compound	space group	case	functional	remark	result	experiment
LaScO3	#156	-	AM05	doubtful: the cell is unstable against strain in DFT	stiffness matrix element C11 193.2 GPa; stiffness matrix element C12 147.3 GPa; stiffness matrix element C13 74.93 GPa; stiffness matrix element C33 128.2 GPa; stiffness matrix element C44 62.54 GPa	-
Cd2SeTe	#166	-2.4% equibiaxial strain in (0001)	PBEsol	-	D(E) averaged from about 0.2 eV below to about 0.2 eV above EF 0.278 states/eV per atom; average Fermi velocity 5.714 10⁵ m/s; ΔE vs. the undeformed cell 8.588 meV per atom; average in-plane normal stress (+ tensile, − compressive) -2.304 GPa	-
CoPd2Pt	#8	-	PBEsol	-	net spin moment 0.74 μB/atom	-
Fe	#225	ε_biax = +1.6% in the (001) plane, all other strains zero	PBE	doubtful	theoretical band gap 0.00 eV	unstrained Fe (Im-3m): band gap 0 eV (a metal, no gap)